| Crystal | Space group | Case | Method | Remark | Result | lab value |
|---|---|---|---|---|---|---|
| NiO | Fm-3m | - | HSE06+D3 | D3 may have made this false | optical dielectric constant 5.12 | electronic permittivity = 5.7 (experimental column of Table I) |
| MoBr3 | Pmmn | - | r²SCAN0 | - | formation enthalpy -1.00 eV per atom | MoBr3 (phase not stated): formation enthalpy = -284 kJ/mol, or -0.736 eV/atom (298 K) |
| Fe-Mn-Ga compound Fe₂MnGa | Fm3̄m, no. 225 | - | vdW-DF-cx | - | spin magnetic moment of Fe 0.01 μB; spin magnetic moment of Mn 2.25 μB | - |
| quartz-type gallium orthoarsenate | - | - | PBE0 | - | mean atomic volume 14.3 Å³ per atom | volume = 13.61 Å³/atom (173 K, diffraction) |
| Zr₅Ge₃ (zirconium germanide) | P6₃/mcm, no. 193 | - | HSE | - | formation enthalpy -0.92 eV per atom | - |
| B20 iron monosilicide | - | - | PBE0 | - | second-order elastic constant C33 308 GPa; second-order elastic constant C44 137 GPa; second-order elastic constant C66 137 GPa | C44 = 125.2 GPa (single crystal, 300 K) |
| rock salt strontia | Fm3̄m, no. 225 | structure relaxed at the r²SCAN level | DD-r²SCANH with spin-orbit coupling | - | theoretical smallest direct gap 6.19 eV | smallest direct gap = 5.79 eV (NaCl type, single crystal, 2 K, direct gap at X point) |
| L12 FeNi3 | Pm-3m | - | rev-vdW-DF2 | - | unit cell dimension a 3.519 Å | a = 3.545 Å (295 K) |
| barium hexaboride | Pm3̄m, no. 221 | - | GGA-PBEsol | - | bulk modulus B_0 151 GPa | - |
| PbBi₂S₄ (lead bismuth sulfide) | Pnma, no. 62 | - | HSE06+D3 | - | unit cell dimension a 11.545 Å; unit cell dimension b 4.022 Å; unit-cell parameter c 14.320 Å | a = 11.802, b = 4.076, c = 14.569 Å (diffraction, on the paper's own axes) |
| BaAl4Se7 | Pc | - | r²SCAN-L | - | unit cell dimension a 7.674 Å; unit cell dimension b 6.565 Å; unit-cell parameter c 14.798 Å; β 121.10 ° | - |
| FeAl2O4 | Fd-3m | - | HSE06+D3 | D3 may have made this false; near a switch in D3 | isotropic shear modulus 85.5 GPa; polycrystalline Young's modulus E 227 GPa; isotropic Poisson's ratio 0.326; second-order elastic constant C11 282 GPa; second-order elastic constant C12 184 GPa; second-order elastic constant C13 184 GPa | shear modulus = 83.95 GPa (spinel, 298 K, Hill average from single-crystal constants, ultrasonic pulse), Poisson's ratio = 0.324 (spinel, 298 K, Hill average from single-crystal constants, ultrasonic pulse), C11 = 266 GPa (hercynite, spinel, single crystal, 298 K), C12 = 182.5 GPa (hercynite, spinel, single crystal, 298 K) |
| wurtzite CdS | P63mc | - | revPBE+D3 | - | bulk modulus B_0 59 GPa | bulk modulus = 60.7 GPa |
| kagome-staircase nickel orthovanadate | - | - | MS2 | - | second-order elastic constant C33 232 GPa; second-order elastic constant C44 62.9 GPa; second-order elastic constant C66 68.0 GPa | - |
| half-Heusler HfCoSb | - | - | HSE06+D3 | - | formation enthalpy -0.71 eV per atom | - |
| diamond (carbon) | - | - | LDA | - | bulk modulus B_0 468 GPa | bulk modulus = 420 GPa (diamond, single crystal) |